Simulation summary

r²SCAN run on rhombohedral Cu3Sn3S8 (copper tin sulfide) in No. 166 finished: cell volume per atom = 20 Å³ per atom
r²SCAN run on trigonal Co2GaGe2 (cobalt gallium germanide) in No. 164 finished: cell volume per atom = 13 Å³ per atom
GGA-PBEsol run on hexagonal intermetallic Th5Tc3 in No. 193 finished: cell volume per atom = 24 Å³ per atom
r2SCAN+rVV10 run on La2Sc2Ge2O in I4/mmm finished: cell volume per atom = 22 Å³ per atom
HSE run on monoclinic CsY3Cu2Te6 (cesium yttrium copper telluride) in No. 12 finished: cell volume per atom = 33 Å³ per atom
r2SCAN+rVV10 run on tetragonal SO2F2 in No. 92 finished: cell volume per atom = 14 Å³ per atom
r²SCAN run on tetragonal HoTiGe (holmium titanium germanide) in No. 129, non-spin-polarized finished: cell volume per atom = 21 Å³ per atom [observed: HoTiGe (P4/nmm): volume 20.30 Å³/atom (diffraction)]
r²SCAN run on ZrAuIn in F-43m finished: cell volume per atom = 23 Å³ per atom
HSE06+D3 run on monoclinic BiSb3S6 in No. 11 finished: cell volume per atom = 23 Å³ per atom
r2SCAN+U run on Al2MnO4 spinel in No. 227 finished: cell volume per atom = 10 Å³ per atom
r²SCAN run on orthorhombic Pr2GaSe (praseodymium gallium selenide) in No. 63 finished: cell volume per atom = 27 Å³ per atom
r2SCAN+rVV10 run on trigonal In3Te4 (indium telluride) in No. 164 finished: cell volume per atom = 35 Å³ per atom